Simulation summary

Compound, Symmetry, System, Theory, Remark, Result, measured
Mn5B2Ga, I4/mcm, -, r²SCAN, doubtful: it includes the strain energy of another functional's geometry, formation energy from the elements -0.18 eV/atom, -
Co4Mg3Ge, P4/mmm, at 10 GPa, PBEsol+DMFT, -, highest long-lived on-site d-electron moment in the paramagnetic (PM) phase 0.422 Bohr magnetons; largest instantaneous d-electron local moment 1.310 Bohr magnetons; quasiparticle mass enhancement 1.824, -
tetragonal CdPt5Pd2, I4/mmm, -, HSE, -, density of states N(E) averaged over approximately EF ± 0.2 eV 0.664 states/eV per atom, -
monoclinic SnMnS3, P21/m, -, LDA, doubtful: it includes the strain energy of another functional's geometry, formation energy from the elements -0.64 eV/atom, -
rhombohedral Sc4Ir3, R-3m, -, r2SCAN+D3(BJ)-ATM, -, density of states N(E) averaged over approximately EF ± 0.2 eV 0.580 states/eV per atom, -
hexagonal GdNiGe, P63/mmc, -, GGA-PBEsol, -, mass density 8.846 g/cm^3; average distance from each atom to its closest neighbor 2.605 Å; lattice parameter a 4.166 Å; lattice constant c 7.208 Å; average Ni-site bond length (3 nearest neighbors) 2.405 Å, -
Rb3ReO4, Imm2, -, GGA-PBEsol, -, mean atomic volume 21.9 A^3/atom, -
trigonal La2Au6Tl, P-3m1, -, PET-MAD-S 1.6 (machine-learned potential), -, polycrystalline shear modulus in the Voigt-Reuss-Hill approximation 16.70 GPa; Hill Young's modulus EH 47.01 GPa; C11 100.8 GPa; C12 66.16 GPa; C13 79.02 GPa; C33 132.4 GPa, -
triclinic SrCaGe4O10, P1, -, WC, doubtful: it includes the strain energy of another functional's geometry, formation energy from the elements -2.10 eV/atom, -
orthorhombic Au2ZnGeSe4, Pmn21, -, GGA-PBEsol, -, mean atomic volume 23.8 A^3/atom, -
LaRe2B2, I4/mmm, -, PET-OMat-S (machine-learned potential), -, formation energy from the elements -0.18 eV/atom, -
trigonal CsCaSbCl6, P312, (0001)-plane biaxial strain: +0.5%, optB88-vdW, -, mean atomic volume 35.0 A^3/atom, -
ZnNiN, P4/mmm, -, vdW-DF3-opt1, -, average band velocity magnitude at EF 2.915 10⁵ m/s; polycrystalline shear modulus in the Voigt-Reuss-Hill approximation 42.57 GPa; Hill Young's modulus EH 117.6 GPa; C11 192.4 GPa; C12 109.8 GPa; C13 116.0 GPa, -
Pt2GaSn, Fdd2, -, r²SCAN, -, mean atomic volume 18.5 A^3/atom, -
monoclinic Mn3FePd4, P2/m, -, vdW-DF2, -, density of states N(E) averaged over approximately EF ± 0.2 eV 0.688 states/eV per atom; spin polarisation in the vicinity of the Fermi level -54.31 %; max. atomic spin moment ms 3.732 Bohr magnetons, -
cubic ZrMo3, Fm-3m, -, SCAN, -, density of states N(E) averaged over approximately EF ± 0.2 eV 0.785 states/eV per atom; average band velocity magnitude at EF 6.270 10⁵ m/s, -
rhombohedral RbK4CuSb2, R-3m, -, AK13, doubtful, direction-averaged hole mass mh (harmonic mean) 2.034 m0, -
hexagonal NbTe, P63/mmc, -, r²SCAN, -, density of states N(E) averaged over approximately EF ± 0.2 eV 0.675 states/eV per atom; average band velocity magnitude at EF 4.605 10⁵ m/s; polycrystalline shear modulus in the Voigt-Reuss-Hill approximation 70.69 GPa; Hill Young's modulus EH 177.9 GPa; C11 166.6 GPa; C12 74.27 GPa, -
CoNi3Sn2, P-3m1, -2.4% biaxial strain in the (0001) plane, BEEF-vdW, -, density of states N(E) averaged over approximately EF ± 0.2 eV 0.642 states/eV per atom, -
trigonal In3AlN2As2, P3m1, -, HSE, -, mean atomic volume 19.9 A^3/atom, -
tetragonal CaPtGa6, P4/mmm, -, vdW-DF-C09, -, density of states N(E) averaged over approximately EF ± 0.2 eV 0.277 states/eV per atom, -
rhombohedral Pd3Ni2AgIn2, R3m, -, HSE, -, mean atomic volume 15.4 A^3/atom, -
rhombohedral LiNbN2, R-3m, -, PBEsol0, -, calculated Eg 2.60 eV, -
rhombohedral MgMnRu2, R-3m, (0001)-plane biaxial strain: -1.5%, GGA-PBEsol, -, out-of-plane strain normal to (0001) 1.068 %, -
orthorhombic BaAu2, Imma, cell parameters taken from BaHg2, HSE, -, bulk modulus K 23 GPa, -
monoclinic C2H8IN, C2/m, pressurized to 3 GPa, r2SCAN+D3(BJ), -, mean atomic volume 9.4 A^3/atom, -
orthorhombic CdNiO2, Pmmm, cell parameters taken from MgNiO2, PBEsol+DMFT, -, highest long-lived on-site d-electron moment in the paramagnetic (PM) phase 1.878 Bohr magnetons; largest instantaneous d-electron local moment 1.908 Bohr magnetons, -
monoclinic La2Nb2SiO9, C2/m, -, GGA-PBEsol, -, formation energy from the elements -3.09 eV/atom, -
hexagonal Ti6CoGa2, P-62m, -, MACE-MPA-0 (machine-learned potential), -, C44 62.18 GPa; Hill-averaged Poisson ratio 0.307; longitudinal wave velocity of the polycrystalline aggregate 5.569 km/s; transverse acoustic velocity vT in polycrystalline form 2.940 km/s; Debye temperature from elastic wave velocities 390.3 K, -
tetragonal BaCa2GaO4F, I4/mcm, -, HSE, -, calculated direct band gap 6.044 eV, -
Bi2O2Se, I4/mmm, "+1.5% uniaxial strain along [100], other dimensions held", LAK, -, direction-averaged hole mass mh (harmonic mean) 0.568 m0; ΔE vs. the undeformed cell 1.917 meV/atom; uniaxial tensile stress (negative in compression) 2.269 GPa, "unstrained Bi2O2Se (I4/mmm): hole mass 2.41 m_e (single crystal, longitudinal, ARPES)"
cubic Ni2FeAl, Fm-3m, -, GGA-PBEsol, -, density of states N(E) averaged over approximately EF ± 0.2 eV 1.002 states/eV per atom; average band velocity magnitude at EF 2.825 10⁵ m/s; spin polarisation in the vicinity of the Fermi level -56.10 %; max. atomic spin moment ms 2.683 Bohr magnetons, -